{"formula": "wurtzite BP(10-10) slab", "case": "13.8-Å-thick slab", "xc": "PBE+D4", "calculated band gap [eV]": 0.5, "lab value": "bulk BP (F-43m): band gap = 2.0 eV (300 K)"}
{"formula": "monoclinic ZnPS3", "sg": "C2/m, No. 12", "case": "2D sheet, 1 layer thick", "xc": "HSE06@PBE", "calculated band gap [eV]": 3.4, "lab value": "bulk ZnPS3 (C2/m): optical gap = 3.4 eV"}
{"formula": "monoclinic CuAlI4", "sg": "C2/m, No. 12", "xc": "DFT (LDA)", "calculated band gap [eV]": 0.4}
{"formula": "4H-SiC(10-10) slab", "case": "8.0 Å thick hydrogen-passivated film", "xc": "DFT-HSE06", "calculated band gap [eV]": 3.8, "lab value": "bulk SiC (4H, P63mc): band gap = 3.2 eV (300 K)"}
{"formula": "monoclinic Bi3SbTe6", "sg": "Pm, No. 6", "case": "2D sheet, 2L", "xc": "HSE06@PBE", "calculated band gap [eV]": 0.8}
{"formula": "tetragonal Cd2ZnSSe2(100) slab", "sg": "I-4m2, No. 119", "case": "4.2-Å-thick slab", "xc": "DFT (LDA)", "calculated band gap [eV]": 2.0}
{"formula": "HfZrSSe3", "sg": "Pm", "case": "sheet, 2 layers", "xc": "HSE06@PBE", "calculated band gap [eV]": 1.2}
{"formula": "CuPt-ordered In2AsSb(11-20) slab", "sg": "R3m, No. 160", "case": "4.5-Å-thick slab", "xc": "DFT-PBEsol", "calculated band gap [eV]": 1.3, "lab value": "InAs0.50Sb0.50 (alloy, zinc blende, F-43m): band gap = 0.11 eV (film, 5 K, magneto-infrared transmission)"}
{"formula": "InP(110) slab", "case": "12.5-Å-thick slab", "xc": "HSE06@PBE", "calculated band gap [eV]": 1.8, "lab value": "bulk InP (F-43m): band gap = 1.35 eV (300 K)"}
{"formula": "orthorhombic Pb2HfSnO6", "sg": "Pmm2, No. 25", "xc": "DFT-r2SCAN", "calculated band gap [eV]": 2.9}
{"formula": "rhombohedral InGaO3(0001) slab", "sg": "R-3, No. 148", "case": "9.3-Å-thick slab", "xc": "HSE06@PBE", "calculated band gap [eV]": 3.6, "lab value": "bulk InGaO3 (β-Ga2O3 type, C2/m): band gap = 3.3 eV (approximate)"}
{"formula": "tetragonal SiSe2", "sg": "I-42d, No. 122", "xc": "WC", "calculated band gap [eV]": 2.2, "lab value": "SiSe2 (phase not stated): band gap = 2.4 eV"}
{"formula": "monoclinic PdNi3GeSi", "sg": "P21/m, No. 11", "xc": "DFT (LDA)", "calculated band gap [eV]": 0.0}
{"formula": "orthorhombic AuCu2Sn(100) slab", "sg": "Ama2, No. 40", "case": "8.7-Å-thick slab", "xc": "DFT-PBE", "calculated band gap [eV]": 0.0}
{"formula": "monoclinic Hf2ZrS6", "sg": "C2/m, No. 12", "case": "2D sheet, 2L", "xc": "HSE06@PBE", "calculated band gap [eV]": 2.0}
{"formula": "trigonal Al2SbAs", "sg": "P3m1, No. 156", "xc": "SCAN", "calculated band gap [eV]": 0.7}
{"formula": "rhombohedral YAlO3", "sg": "R-3c, No. 167", "xc": "DFT-PBEsol", "calculated band gap [eV]": 5.1}
{"formula": "cubic Na6CdCl8", "sg": "Fm-3m, No. 225", "xc": "DFT-HSE06", "calculated band gap [eV]": 5.5}
{"formula": "MoSTe", "sg": "R3m", "xc": "DFT-HSE06", "calculated band gap [eV]": 0.8}
{"formula": "monoclinic Hf2TaC3(100) slab", "sg": "C2/m, No. 12", "case": "20.4-Å-thick slab", "xc": "DFT-PBEsol", "calculated band gap [eV]": 0.0}
{"formula": "monoclinic WMoSSe3", "sg": "Cm, No. 8", "case": "2D sheet, 1 layer thick", "xc": "GLLB-SC", "calculated band gap [eV]": 2.1}
{"formula": "rhombohedral B4N3P", "sg": "R-3m, No. 166", "xc": "HSE06@PBE", "calculated band gap [eV]": 3.6}
{"formula": "γ-InSe", "xc": "HSE06@PBE", "calculated band gap [eV]": 0.8, "lab value": "band gap = 1.26 eV (γ, single crystal, 300 K, direct)"}
{"formula": "orthorhombic HfGeO4(010) slab", "sg": "Cmmm, No. 65", "case": "6.7-Å-thick slab", "xc": "HSE06@PBE", "calculated band gap [eV]": 3.7}
{"formula": "rhombohedral InGaSe2", "sg": "R3m, No. 160", "case": "2D sheet, 1 layer thick", "xc": "PBE0@PBE", "calculated band gap [eV]": 3.0}
{"formula": "stishovite (SiO2)", "sg": "P42/mnm, No. 136", "case": "(100) facet, 8.5-Å-thick slab", "xc": "PBE0@PBE", "calculated band gap [eV]": 7.3, "lab value": "bulk SiO2 (P42/mnm): optical gap = 8.75 eV (single crystal, 290 K, optical absorption threshold)"}
{"formula": "triclinic ZrHfTi2O8", "sg": "P-1, No. 2", "xc": "DFT-PBE", "calculated band gap [eV]": 2.1}
{"formula": "cubic TiPtSi", "sg": "F-43m, No. 216", "xc": "r²SCANh", "calculated band gap [eV]": 1.7}
{"formula": "K2Pb2PSb", "sg": "P3m1", "case": "(11-20) surface, 4.4 Å film", "xc": "HSE06@PBE", "calculated band gap [eV]": 1.3}
{"formula": "orthorhombic MoGeSi(010) slab", "sg": "Fdd2, No. 43", "case": "4.4-Å-thick slab", "xc": "DFT-r2SCAN", "calculated band gap [eV]": 0.0}
{"formula": "hexagonal LiIr(11-20) slab", "sg": "P-6m2, No. 187", "case": "6.6-Å-thick slab", "xc": "DFT (LDA)", "calculated band gap [eV]": 0.0}
{"formula": "trigonal PbBrI", "sg": "P3m1, No. 156", "case": "2D sheet, 1 layer thick", "xc": "HSE06@PBE", "calculated band gap [eV]": 3.5}